Computed values

In4PAs2Sb [I-42m] / HSE / calculated maximum bandgap in the neighbourhood of the Fermi energy: 0.456 eV / calculated gap between the highest occupied and lowest unoccupied levels: 0.456 eV
thallium zinc chloride (TlZnCl3) [#12], neutral thallium vacancy defect (VTl), 30 atoms/cell / HSE / calculated maximum bandgap in the neighbourhood of the Fermi energy: 3.987 eV / calculated gap between the highest occupied and lowest unoccupied levels: 0.869 eV / total spin moment per cell: 1 Bohr magnetons / largest atomic spin magnetic moment: 0.342 Bohr magnetons
SrZrAs2O8 [#12] / HSE / calculated maximum bandgap in the neighbourhood of the Fermi energy: 5.467 eV / calculated gap between the highest occupied and lowest unoccupied levels: 5.467 eV
MnB2GeO6 [#148] / GW (G0W0@r2SCAN) / calculated maximum bandgap in the neighbourhood of the Fermi energy: 5.599 eV / calculated gap between the highest occupied and lowest unoccupied levels: 5.599 eV
Bi2SbGaTe6, sulfur atom occupying a tellurium lattice site (STe) (site 5 of 6) in a sheet, 1 out of 12 / HSE (remark: doubtful: the cells may differ in a second way, such as a distortion that only some of them made, so their differences needn't come from the stated change) / calculated maximum bandgap in the neighbourhood of the Fermi energy: 0.949 eV
sodium gold lead telluride (NaAuPbTe2) [#2], neutral sodium vacancy defect (VNa), 30 atoms/cell / GGA-PBEsol / calculated maximum bandgap in the neighbourhood of the Fermi energy: 0.814 eV / calculated gap between the highest occupied and lowest unoccupied levels: 0.000 eV
scandium indium gallium nitride (ScInGaN3) [#12] / mTASK / calculated maximum bandgap in the neighbourhood of the Fermi energy: 2.387 eV / calculated gap between the highest occupied and lowest unoccupied levels: 2.387 eV
Ag2CdSiS2Se2 [#42] / PBE0-1/3+SOC / calculated maximum bandgap in the neighbourhood of the Fermi energy: 2.788 eV / calculated gap between the highest occupied and lowest unoccupied levels: 2.788 eV
InAl5P4Sb2 [#1], silicon atom occupying a phosphorus lattice site (SiP) (site 2 of 4), 1 out of 12 / HSE / calculated maximum bandgap in the neighbourhood of the Fermi energy: 0.860 eV / calculated gap between the highest occupied and lowest unoccupied levels: 0.000 eV
LaScGe2O7 [#5] / GGA-PBEsol / calculated maximum bandgap in the neighbourhood of the Fermi energy: 3.882 eV / calculated gap between the highest occupied and lowest unoccupied levels: 3.882 eV
chalcopyrite CuAlS2 [I-42d] / mBEEF / calculated maximum bandgap in the neighbourhood of the Fermi energy: 2.506 eV / calculated gap between the highest occupied and lowest unoccupied levels: 2.506 eV [measured: band gap = 3.5 eV (chalcopyrite)]
MgGeSn2O6 [#146], gallium atom occupying a tin lattice site (GaSn) (site 2 of 2), 1 out of 8 / r2SCAN0 (remark: doubtful) / calculated maximum bandgap in the neighbourhood of the Fermi energy: 2.356 eV
rubidium potassium gold antimonide (RbKAuSb) [#11], cesium atom occupying a rubidium lattice site (CsRb), 1 out of 8 / AM05 / calculated maximum bandgap in the neighbourhood of the Fermi energy: 0.900 eV / calculated gap between the highest occupied and lowest unoccupied levels: 0.900 eV
rubidium nickel fluoride (Rb3NiF7) [#127] / r2SCAN+rVV10 / calculated maximum bandgap in the neighbourhood of the Fermi energy: 1.294 eV / calculated gap between the highest occupied and lowest unoccupied levels: 1.294 eV
InGa5P2As4 [Cm], neutral Ga-on-As antisite (site 2 of 4), 36-atom cell / HSE / calculated maximum bandgap in the neighbourhood of the Fermi energy: 0.215 eV / calculated gap between the highest occupied and lowest unoccupied levels: 0.215 eV / largest atomic spin magnetic moment: 0.000 Bohr magnetons
InAl5As6 [R3], neutral As vacancy (site 4 of 4), 24-atom cell / HSE (remark: doubtful) / calculated maximum bandgap in the neighbourhood of the Fermi energy: 0.607 eV / total spin moment per cell: 1 Bohr magnetons
calcium tin oxide (Ca2SnO4) [#55], titanium atom occupying a tin lattice site (TiSn), 1 out of 4 / HSE / calculated maximum bandgap in the neighbourhood of the Fermi energy: 4.404 eV / calculated gap between the highest occupied and lowest unoccupied levels: 4.404 eV [measured: undoped Ca2SnO4 (Pbam): band gap = 5.05 eV]
Na2InBiI6 [R3] / HSE / calculated maximum bandgap in the neighbourhood of the Fermi energy: 2.315 eV / calculated gap between the highest occupied and lowest unoccupied levels: 2.315 eV
potassium tantalum oxide (KTaO3) [#12], titanium atom occupying a tantalum lattice site (TiTa) (5-fold site), 25% Ti substitution / HSE / calculated maximum bandgap in the neighbourhood of the Fermi energy: 3.684 eV / calculated gap between the highest occupied and lowest unoccupied levels: 1.288 eV / total spin moment per cell: 1 Bohr magnetons / largest atomic spin magnetic moment: 0.374 Bohr magnetons [measured: undoped KTaO3 (Pm-3m): band gap = 3.5 eV (powder, diffuse reflectance)]
potassium gold silver oxide (K2AuAgO4) [#6], mercury atom occupying a silver lattice site (HgAg), 1 out of 4 / HSE / calculated maximum bandgap in the neighbourhood of the Fermi energy: 1.765 eV / calculated gap between the highest occupied and lowest unoccupied levels: 1.765 eV / total spin moment per cell: 1 Bohr magnetons / largest atomic spin magnetic moment: 0.251 Bohr magnetons
calcium platinum oxide (Ca2PtO4) [#55] / r2SCAN0 / calculated maximum bandgap in the neighbourhood of the Fermi energy: 3.935 eV / calculated gap between the highest occupied and lowest unoccupied levels: 3.935 eV
BaGaBO3F2 [#176] / DD-r2SCANH / calculated maximum bandgap in the neighbourhood of the Fermi energy: 9.411 eV / calculated gap between the highest occupied and lowest unoccupied levels: 9.411 eV
NaBa4B3N6 [Im-3m], neutral Na-on-Ba antisite, 28-atom cell / HSE / calculated maximum bandgap in the neighbourhood of the Fermi energy: 3.130 eV / calculated gap between the highest occupied and lowest unoccupied levels: 0.000 eV
CuAsO4 [#82], silver atom occupying a copper lattice site (AgCu), 1 out of 4 / r²SCAN / calculated maximum bandgap in the neighbourhood of the Fermi energy: 2.538 eV / calculated gap between the highest occupied and lowest unoccupied levels: 0.952 eV